Simulation summary

1. Li2SiS3 in Imm2: DFT-r2SCAN formation energy -1.20 eV atom⁻¹
2. Zr2Co in I4/mcm: BEEF-vdW formation energy -0.25 eV atom⁻¹ [experiment: formation enthalpy = -79.19 kJ/mol (298 K, direct synthesis calorimetry)]
3. Sc2SbTe in R3m: DFT-HSE06 (remark: doubtful: it includes the strain energy of another functional's geometry) formation energy -1.18 eV atom⁻¹
4. Mg3PBrI2 in Pm: DFT-PBEsol formation energy -1.02 eV atom⁻¹
5. MgAgPdZn in F-43m: DFT-HSE06 (remark: doubtful: it includes the strain energy of another functional's geometry) formation energy -0.47 eV atom⁻¹
6. BaSrCa2As2O in I4mm: MS2 formation energy -1.83 eV atom⁻¹
7. ordered TaGe0.25Sn0.75 in P-43m: PET-OMat-S (machine-learned potential) formation energy 1.43 eV atom⁻¹
8. Ti2Ni in I4/mmm: DFT-r2SCAN formation energy -0.29 eV atom⁻¹ [experiment: Ti2Ni (cubic, Fd-3m): formation enthalpy = -80.8 kJ/mol, or -0.279 eV/atom (298 K)]
9. WRuIrCu in Pmmm: AM05 formation energy 0.08 eV atom⁻¹
10. SrZrPt2Zn2 in P-3m1: r2SCAN+SOC formation energy -0.79 eV atom⁻¹
11. Cu2SiS3 in Imm2: DFT-r2SCAN formation energy -0.56 eV atom⁻¹
12. Sc2PtAg in P4/mmm: DFT-HSE06 formation energy -0.86 eV atom⁻¹